Computed values

[DFT-PBEsol] cubic BiBa2O6 (Fm-3m): shear modulus (Hill average) = 6.95 GPa, Young's modulus (Hill average) = 19.96 GPa, elastic constant C11 = 66.37 GPa, elastic constant C12 = 45.32 GPa, elastic constant C44 = 5.23 GPa, Poisson's ratio (Hill average) = 0.436
[vdW-DF2] hexagonal ZrSiC2 (P63mc): bulk modulus = 136 GPa
[RPA@r2SCAN] AuRhS2 (R-3m): energy of formation = -0.48 eV/atom
[PET-MAD-S 1.6 (machine-learned potential)] cubic Ag3Pt (Pm-3m): lowest optical phonon at the zone centre (negative if imaginary) = 98.36 cm⁻¹
[r2SCAN+rVV10] orthorhombic Sn2Ca3O7 (Cmmm): mean electron mass = 0.31 m_e
[DFT-r2SCAN] HfFeNiSi2 (I-4m2), -0.8% uniaxial strain along [001] (remark: without LO-TO splitting): top optical phonon = 543 cm-1
[r2SCAN+D3(BJ)] monoclinic AuAsS2 (Pm): lowest optical phonon at the zone centre (negative if imaginary) = 77.62 cm⁻¹
[DFT-PBEsol] rhombohedral Zn4BeSeTe4 (R3m): elastic constant C13 = 30.96 GPa, elastic constant C33 = 104.9 GPa, elastic constant C44 = 23.73 GPa, Poisson's ratio (Hill average) = 0.287, longitudinal speed of sound in a polycrystal = 4.026 km/s, transverse speed of sound in a polycrystal = 2.200 km/s
[DFT-HSE06] tetragonal InAu3 (I4/mmm): lowest optical phonon at the zone centre (negative if imaginary) = 43.95 cm⁻¹
[DFT-HSE06] Ti3MoSi2 (Fmm2): density of states within about 0.2 eV of the Fermi level = 0.571 states/eV per atom
[DFT-HSE06] monoclinic CdMg5S6 (C2/m): energy of formation = -1.42 eV/atom
[SCAN+rVV10] rhombohedral GeBi2Te4 (R-3m): volume = 31.9 Å³/atom; vs expt.: volume 29.61 Å³/atom (diffraction)
[PET-OMat-S (machine-learned potential)] hexagonal Ni3Co2Ti3 (P-62m): bulk modulus = 164 GPa
[mTASK] orthorhombic AlMnF5 (Immm), +1.6% (100) biaxial strain: largest spin moment on one atom = 4.760 μB; vs expt.: unstrained AlMnF5 (phase not stated): ordered moment 4.05 μB (for Mn, 1.2 K)
[DFT-r2SCAN] triclinic Al2BeTeSe3 (P1): mean electronic relative permittivity = 5.956, long-wavelength refractive index (mean over directions) = 2.441
[DFT-HSE06] rhombohedral Al3NiTi2 (R-3m) (remark: without LO-TO splitting): top optical phonon = 539 cm-1
[DFT-PBEsol] cubic InNb6V (Pm-3): phonon-limited resistivity at 300 K = 69.7 μΩ cm
[vdW-DF2] cubic Sn2Cu (Fm-3m) (remark: doubtful): density of states within about 0.2 eV of the Fermi level = 0.646 states/eV per atom, mean Fermi velocity = 9.248 10⁵ m/s
[DFT-r2SCAN] orthorhombic ordered In0.6Al0.4As (Imm2) (remark: without LO-TO splitting): top optical phonon = 348 cm-1
[mBEEF] tetragonal Zn3Pd2Ti (P4mm): net moment = 0.12 μB/atom
[rSCAN] monoclinic PbNa2K2O4 (C2/m): mean electron mass = 0.38 m_e
[DFT-r2SCAN] tetragonal SrLiNaSiO4 (I-4), -1% (001) biaxial strain: static permittivity = 9.1
[DFT (LDA)] MgCaO2 (Pmmn): volume = 11.1 Å³/atom
[DFT-r2SCAN] rhombohedral Al2Ga3N4As (R3m): volume = 13.6 Å³/atom
[DFT (LDA)] tetragonal AgHf5 (P4/mmm) (remark: without LO-TO splitting): top optical phonon = 159 cm-1
[PET-OMat-S (machine-learned potential)] InAl5As6 (P3m1): volume = 24.5 Å³/atom
[DFT-HSE06] orthorhombic Ru3Ir (Pmmm): energy of formation = 0.05 eV/atom
[DFT-r2SCAN] hexagonal VTiB4 (P6/mmm): density = 4.841 g/cm³, mean distance to the nearest neighbour = 1.934 Å, lattice constant a = 3.004 Å, lattice constant c = 6.235 Å, mean distance from the Ti site to its 12 nearest neighbours = 2.360 Å
[DFT-HSE06] monoclinic PbBrI (P21/m), +2% (100) biaxial strain, out-of-plane dimension fixed: computed band gap = 3.15 eV
[DFT (LDA)] CdZnSeTe (Pmm2), +3% biaxial strain in the (001) plane, other dimensions held: computed smallest direct gap = 0.199 eV
[optB88-vdW] NaCl-type ZnS (remark: without LO-TO splitting): top optical phonon = 54 cm-1; vs expt.: ZnS (F-43m): highest zone-centre phonon 277 cm⁻¹ (Raman scattering at room temperature)
[DFT-HSE06] 2H-NiBaO3 (P63/mmc), -2% strain applied along the [0001] axis: mean transverse strain = 0.302 %